Calculations on CdZn3STe3 in Amm2 with BEEF-vdW yield a calculated band gap of 0.7 eV.
With TASK, we obtain for CsAgS3 in C2/c a calculated band gap of 2.4 eV.
With r2SCAN+SOC, we obtain for the (001) face of ScIrAl2 in Cmcm (d_slab = 3.5 Å) a calculated band gap of 0.0 eV.
Calculations on a sheet of NiTe in R3m (3 layers) with mBEEF yield a calculated band gap of 0.0 eV.
Calculations on CoPd2Cu3Sn2 in Pmmm with BEEF-vdW yield a calculated band gap of 0.0 eV.
Calculations on LaYGa2 in I4/mmm with r²SCAN yield a calculated band gap of 0.0 eV.
With MS-B86bl, we obtain for MgLaZnIn in F-43m a calculated band gap of 0.0 eV.
Calculations on Y8CuAu5Zn2 in I4/mmm with HISS yield a calculated band gap of 0.0 eV.
Calculations on the (11-20) face of SrCaNI in R-3m (d_slab = 7.7 Å) with HISS yield a calculated band gap of 2.2 eV.
With PBEsol+DMFT, we obtain for the (10-11) surface of RhCo4 in R-3m (4.4 Å film) a calculated band gap of 0.0 eV.
Calculations on MgCoAs in Pnma with LDA yield a calculated band gap of 0.0 eV.
With HISS, we obtain for an atomically thin sheet of Hf3Te2 in I4/mmm (2-layer slab) a calculated band gap of 0.0 eV.
With LDA, we obtain for the (101) face of La2SbO2 in I4/mmm (d_slab = 11.5 Å) a calculated band gap of 0.0 eV. As measured, La2SbO2 (anti-ThCr2Si2 type tetragonal, I4/mmm) has a band gap of 0.17 eV (film, optical absorption).
Calculations on Ni3Pt5Si8Ge8 in I4/mmm with PBEsol yield a calculated band gap of 0.0 eV.
With HSE06, we obtain for a thin (10-10)-oriented layer of Zr3Ir2PdAl3 (~12 Å thick, indexed on the ordered crystal's axes, outermost Zr replaced by Ta) a calculated band gap of 0.0 eV.
Calculations on a thin (111)-oriented layer of CmPd3 (approx. 7 Å thick, with Zr on the outermost Cm sites) with PBEsol yield a calculated band gap of 0.0 eV.
With HSE06, we obtain for a (110) film of MnAu8Cu2 (about 8 Å thick (on the ordered crystal's own axes), with Pd for the outermost Au) a calculated band gap of 0.0 eV.
Calculations on the (101) face of Ir3Si in I4/mcm (d_slab = 6.6 Å) with mBEEF yield a calculated band gap of 0.0 eV.
With revTPSS, we obtain for PdNiSn4 in P4/mmm a calculated band gap of 0.0 eV.
Calculations on InSb3Se6 in P21/m with HSEsol yield a calculated band gap of 0.8 eV.
With LDA, we obtain for the (11-20) face of MgAs2O6 in P-31m (d_slab = 9.6 Å) a calculated band gap of 2.1 eV.
With HISS, we obtain for CaV2Ga4 in I4/mmm a calculated band gap of 0.0 eV.
Calculations on the (100) face of MgIr8 in I4/mmm (d_slab = 8.2 Å) with r2SCAN+D3(BJ) yield a calculated band gap of 0.0 eV.
Calculations on the (11-20) face of CaZnSbH in R3m (d_slab = 4.3 Å) with HSE06 yield a calculated band gap of 2.4 eV.
Calculations on the (010) face of Rb2LiVS4 in Fddd (d_slab = 9.8 Å) with HSE06 yield a calculated band gap of 1.9 eV.
Calculations on a sheet of Hf2STe3 in C2/m (1 layer) with HSE12 yield a calculated band gap of 0.5 eV.
Calculations on a sheet of Sn2SSe3 in P-1 (2 layers) with SCAN+rVV10 yield a calculated band gap of 1.0 eV.
Calculations on Cr2Rh2C in R-3m with HSE06 yield a calculated band gap of 0.0 eV.
With B3PW91, we obtain for CsRbInBiI6 in F-43m a calculated band gap of 1.3 eV.
With HSE06, we obtain for Ba3Sc2Bi4 in C2/m a calculated band gap of 0.8 eV.
Calculations on the (101) face of Ti4Ru5Al in P4/mmm (d_slab = 6.0 Å) with HSE06 yield a calculated band gap of 0.0 eV.
With PBEsol+D3(BJ), we obtain for Cd4SSe3 in Amm2 a calculated band gap of 0.5 eV.